## CuBO2 delafossite
r²SCANh results
calculated E_g^dir: 2.98 eV
density: 5.92 g/cm3
formation energy ΔE_cp relative to the most competing phases: 753 meV per atom

## Na2BeSe2 in No. 72
r²SCAN+rVV10 results
calculated electronic band gap: 3.54 eV

## LuS2 in No. 129
r²SCAN+rVV10 results
volume: 18.6 Å3/atom

## AgCu5O3 in No. 164
r²SCANh results
net magnetic moment μ: 0.00 μB/atom

## Ta3Re2Au5 in No. 123
r2SCAN results
net magnetic moment μ: 0.00 μB/atom

## ordered AgCu2TaTe0.5Se3.5 in No. 8
Meep, on r²SCAN+rVV10 with the gap of HSE06 results
wire-grid polarizer extinction ratio at 193 nm: 41.2 dB
wire-grid polarizer transmittance at 193 nm: 26 %

## MgTi3N4 in No. 139
r2SCAN results
density: 4.90 g/cm3
formation energy ΔE_cp relative to the most competing phases: 3 meV per atom
E_coh: 6.13 eV/atom
DOS(E_F): 0.31 per eV per atom

## Sn4AsP3 in R-3
r²SCAN+rVV10 results
volume: 27.9 Å3/atom

## ordered Hg0.25Cd0.5Zn0.25Sb in No. 7
HSE06 results
formation energy per atom: -0.07 eV/atom

## Mn3Al in No. 139
phonons alone in PBEsol, with the spins held in order, at 300 K results
remark: relaxed again to a c axis 7% shorter than its try's
ρ_ph(300 K): 47.89 μΩ·cm
phonon-limited electron MFP at 300 K: 2.5 nm

## Hg11ZnS12 in No. 1, temperature: 600, bands: hse06, carriers: electrons, doping: 19
AMSET without the carriers' screening of phonons (r²SCAN's bands fitted to HSE06's, with spin-orbit coupling) results
thermoelectric power from AMSET for 10¹⁹ electrons/cm³ at 600 K: -382 uV/K
n-type PF_max at 600 K calculated with AMSET: 5.2 μW/(cm K²)
maximum n-type power factor along the best axis at 600 K (AMSET): 7.1 μW/(cm K²)
n-type power factor anisotropy at 600 K (AMSET, best-axis peak over worst-axis value at the same doping): 3.3
ZT at optimal n-type doping (T = 600 K, assumed κ_L): 0.26

## NiPt6I14 in Cmce
r2SCAN results
formation energy per atom: -0.17 eV/atom

## h-MgO in No. 194
r²SCAN, at 300 K with vibrations results
vibrationally corrected r²SCAN volume at 300 K: 11.16 Å3/atom
expt.: MgO (Fm-3m): volume = 9.34 Å³/atom (diffraction)

## IrV2O6 in P21/c
r2SCAN results
bulk elastic modulus: 215 GPa

## ordered In1.2Ga0.8Te5 in No. 82
r²SCAN+rVV10 results
calculated Kane energy parameter of the lowest vertical band-to-band transition: 1.14 eV

## Rb11Ag3O5 in No. 12
r²SCAN+rVV10, from the optical spectrum results
plasma frequency ω_p of the free electrons: 2.34 eV

## Mg2RhAs in No. 194
r2SCAN results
formation energy per atom: -0.53 eV/atom

## Hg2PI in No. 122
PBEsol results
net magnetic moment μ: 0.00 μB/atom

## SbBO4 in No. 141
r2SCAN results
calculated E_g^dir: 2.43 eV

## Tl2GeTe3 in No. 62, temperature: 300
Boltzmann equation in r²SCAN results
mean fractional phonon linewidth ⟨Γ/ω⟩ at T = 300 K from r²SCAN: 8.5 %

## trigonal Ge2Sb2Te5
HSE06 results
calculated electronic band gap: 0.43 eV
expt.: optical gap = 0.5 eV (hexagonal)

## Cu2MoO4 in R-3
r²SCAN+U results
density: 4.66 g/cm3
formation energy ΔE_cp relative to the most competing phases: 37 meV per atom

## SrAlSiN3 in No. 9
r²SCAN+rVV10 results
bulk elastic modulus: 174 GPa

## Li2B4O7 in No. 110
HSE06 results
calculated electronic band gap: 7.76 eV
expt.: optical gap = 7.3 eV (absorption edge)

## Li2Rh3Si5 in Ibam, (011) surface
r2SCAN results
specific surface energy: 1.26 J m⁻²

## ZrNb2C3 in No. 164
linear response in PBEsol results
electron-phonon coupling constant: 0.64

## TaWSi4 in No. 129
HSE06 results
calculated electronic band gap: 0.00 eV

## CdI2-type SiS2 in P-3m1
MPB, on r²SCAN with the gap of HSE06 results
remark: the shortest wavelength that was tried
shortest wavelength with anomalous dispersion in a waveguide: 619 nm

## W3O6(P2O7) in No. 189
r²SCAN+rVV10 results
ħω_p (max): 4.82 eV
ω_p,max/ω_p,mid: 14.6

## Zn3Ge2Te5 in No. 8
HSE06 results
calculated E_g^dir: 1.32 eV
calculated electronic band gap E_g with SOC included: 1.11 eV

## ordered KCuSe0.5S0.5 in No. 187
r²SCAN+rVV10 with independent particles and HSE06's gap results
polarization anisotropy of the absorption onset: 2.54 eV
high-frequency dielectric constant ε_∞ in the independent-particle approximation: 5.48
theoretical maximum solar cell efficiency for a film 500 nm thick: 31.6 %
absorption coefficient at 589 nm: 4.17 per μm

## Si2S in No. 194
HSE06+D3 results
formation energy per atom: 0.07 eV/atom